Computed values

Ta$_{5}$ZrC$_{3}$ in P3m1; GGA-PBEsol; atomic volume 14.0 Å³/atom
A15 V$_{3}$Pt in Pm-3n, uniaxially strained by +0.75% along [110]; MEAM (force field); strain-induced change in total energy 0.323 meV atom⁻¹; uniaxial stress (+ tensile, − compressive) 0.986 GPa
In4GaP2Sb3 in R3m, +2.4% biaxial strain in the (0001) plane; r²SCAN; strain-induced change in total energy 11.41 meV atom⁻¹; mean in-plane normal stress in the tension-positive convention 2.442 GPa
Ta$_{3}$Pt$_{4}$Cu in Pmmm; PET-MAD-S 1.6 (machine-learned potential) (remark: without LO-TO splitting); highest optical phonon frequency at Γ 190 cm-1
YTiNi$_{4}$Ga$_{2}$ in P-6m2; GGA-PBEsol; intrinsic resistivity at 300 K 32.1 micro-ohm cm
ordered Cs$_{0.5}$Na$_{0.5}$InBr$_{2}$ in P2/m; r²SCAN; calculated E$_{g}$^dir 2.321 eV
SrGeSn2O6 in Imm2; r²SCAN; formation energy -1.95 eV/atom
Cr3Si-type Mo$_{3}$Sn; N12; atomic volume 16.3 Å³/atom
Ba2IrO4 in I4/mmm, -0.5% uniaxial strain along [110]; r²SCAN; atomic volume 15.3 Å³/atom
Sr$_{4}$Po$_{3}$S in Pm-3m; r²SCAN; electron effective mass m* 0.36 m₀
VAl in Cmcm; PET-OMAD-S (machine-learned potential); atomic volume 14.0 Å³/atom
BaHf$_{2}$As$_{2}$ in I4/mmm; HSE; electronic DOS in a window of about ±0.2 eV centered on the Fermi energy 0.579 states/eV per atom
ordered AlSeCl$_{0.5}$Br$_{0.5}$ in Cm; rVV10; B$_{0}$ 16 GPa
BaZnAsH in P4/nmm; r²SCAN; formation energy -0.79 eV/atom
Rb$_{2}$AuAs in Cmcm; GGA-PBEsol; hole eff. mass (directional harmonic avg.) 1.220 m₀; Voigt–Reuss–Hill shear modulus 8.37 GPa; isotropic Young's modulus in the Voigt–Reuss–Hill (VRH) scheme 22.03 GPa; Poisson's ratio (Hill) 0.316; longitudinal wave velocity of the polycrystalline aggregate 2.320 km s⁻¹
platinum monoboride (PtB) in I4/mmm; HSE; frequency of the lowest Γ-point optical mode (negative values denote imaginary frequencies) 118.1 cm-1
wurtzite ZnTe in P63mc, +0.75% biaxial strain in the (10-10) plane; GGA-PBEsol; frequency of the lowest Γ-point optical mode (negative values denote imaginary frequencies) 40.36 cm-1; mean κ$_{lat}$ (T = 300 K) 16.69 W/m-K; lattice thermal conductivity κ$_{⊥}$ (normal to c) at room temperature 16.60 W/m-K; κ$_{L}$ along the c axis at room temperature 16.87 W/m-K; direction-averaged lattice contribution to the thermal conductivity at room temperature with every element isotopically pure 17.26 W/m-K; vs expt.: unstrained ZnTe (F-43m): thermal conductivity 18 W/(m K) (300 K), thermal conductivity 0.18 W/(cm K) (300 K, lattice part)
CoAuSn4 in P4/mmm; AM05; electronic DOS in a window of about ±0.4 eV centered on the Fermi energy 0.513 states/eV per atom
Co$_{3}$CuAl$_{2}$ in P4mm; BEEF-vdW; atomic volume 11.9 Å³/atom
KIrS$_{2}$ in R3m; SOGGA11-X; atomic volume 20.3 Å³/atom
yttrium pyrogermanate (Y$_{2}$Ge$_{2}$O$_{7}$) in C2/m, +2% (001) biaxial strain, out-of-plane dimension fixed; HSE; ⟨d$_{NN}$⟩ 1.854 angstrom; shortest Ge–neighbor distance in the first coordination shell 1.757 angstrom; largest Ge–ligand distance in the first coordination shell 1.760 angstrom
RbIrS2 in P-3m1; LDA (VWN); electron effective mass m* 0.41 m₀
LaWO4 in Cmmm; r²SCAN; electronic DOS in a window of about ±0.2 eV centered on the Fermi energy 0.394 states/eV per atom; Voigt–Reuss–Hill shear modulus 51.50 GPa; isotropic Young's modulus in the Voigt–Reuss–Hill (VRH) scheme 140.7 GPa; Poisson's ratio (Hill) 0.365; longitudinal wave velocity of the polycrystalline aggregate 5.724 km s⁻¹; polycrystalline shear wave velocity 2.637 km s⁻¹
Sr$_{2}$Ag$_{3}$In in Cm; HSE; electronic DOS in a window of about ±0.4 eV centered on the Fermi energy 0.466 states/eV per atom
YFeB$_{2}$O$_{6}$ in R-3; r²SCAN (remark: not the ground state); atomic volume 10.4 Å³/atom
LiBiS$_{2}$ in R-3m, under biaxial strain of +1.5% in the (0001) plane; GW (G0W0@PBE); calculated E$_{g}$^dir 1.894 eV
K$_{4}$InBr$_{5}$ in I4/m; GGA-PBEsol; electron effective mass m* 0.49 m₀
LaAl$_{4}$AgS$_{8}$ in R3m; PET-OMat-S (machine-learned potential); C$_{44}$ 20.23 GPa; Poisson's ratio (Hill) 0.295; longitudinal wave velocity of the polycrystalline aggregate 5.569 km s⁻¹; polycrystalline shear wave velocity 3.001 km s⁻¹; elastic-constant Debye temperature T$_{D}$ 363.0 K
Pd$_{2}$Al in I4/mmm; BLYP; electronic DOS in a window of about ±0.2 eV centered on the Fermi energy 0.362 states/eV per atom
Ca1 O6 Pb1 Sr1 Zr1 in R3, #146, under uniaxial strain of -0.8% in the [1-100] direction; GGA-PBEsol (remark: without LO-TO splitting); highest optical phonon frequency at Γ 694 cm-1
TaTiVCu in Ama2; r²SCAN; formation energy 0.04 eV/atom
Mg$_{6}$PtAg in I4/mmm; PET-OMat-S (machine-learned potential); atomic volume 19.5 Å³/atom